{"formula": "CoAl₅", "sg": "P2/m", "xc": "MACE-MPA-0 (machine-learned potential)", "volume [Å³/atom]": 14.6}
{"formula": "Ru₂Pt", "sg": "P3̄m1", "xc": "r2SCAN meta-GGA", "volume [Å³/atom]": 14.1}
{"formula": "K₄BrF₃", "sg": "Pm3̄m", "xc": "DFT-LDA", "volume [Å³/atom]": 22.5}
{"formula": "β1-Cu₃Al", "case": "at a pressure of 10 GPa", "xc": "DFT (PBEsol)", "volume [Å³/atom]": 11.3}
{"formula": "zinc blende ZnS", "case": "at a pressure of 9 GPa", "observed": "ZnS (F-43m) at ambient pressure: volume = 19.78 Å³/atom (diffraction)", "xc": "CHGNet 0.3.0 (machine-learned potential)", "volume [Å³/atom]": 18.4}
{"formula": "wurtzite boron phosphide", "sg": "P6₃mc", "case": "at a pressure of 4 GPa", "observed": "BP (F-43m) at ambient pressure: volume = 11.68 Å³/atom (diffraction)", "xc": "DFT (PBEsol)", "volume [Å³/atom]": 11.3}
{"formula": "ordered Mg₀.₅Zn₀.₅Se", "sg": "R3m", "xc": "PET-OMAD-S (machine-learned potential)", "volume [Å³/atom]": 24.2}
{"formula": "Li2O", "sg": "Fm-3m", "case": "+2.4% biaxial strain in the (111) plane", "observed": "unstrained Li2O (Fm-3m): volume = 8.26 Å³/atom (diffraction)", "xc": "r2SCAN meta-GGA", "volume [Å³/atom]": 8.2}
{"formula": "spinel magnesium orthosilicate", "case": "at a pressure of 5 GPa", "observed": "Mg2SiO4 (Fd-3m) at ambient pressure: volume = 9.36 Å³/atom (diffraction)", "xc": "rigid-ion Morse (force field)", "volume [Å³/atom]": 9.4}
{"formula": "rock-salt SrSe", "sg": "Fm-3m", "case": "-1.2% biaxial strain in the (001) plane", "observed": "unstrained SrSe (Fm-3m): volume = 30.23 Å³/atom (diffraction)", "xc": "PET-OMat-S (machine-learned potential)", "volume [Å³/atom]": 30.7}
{"formula": "MgPbSnSe3", "sg": "P3m1", "xc": "LAK", "volume [Å³/atom]": 27.2}
{"formula": "Al₃S₂", "sg": "R32", "xc": "SevenNet-l3i5 (machine-learned potential)", "volume [Å³/atom]": 24.5}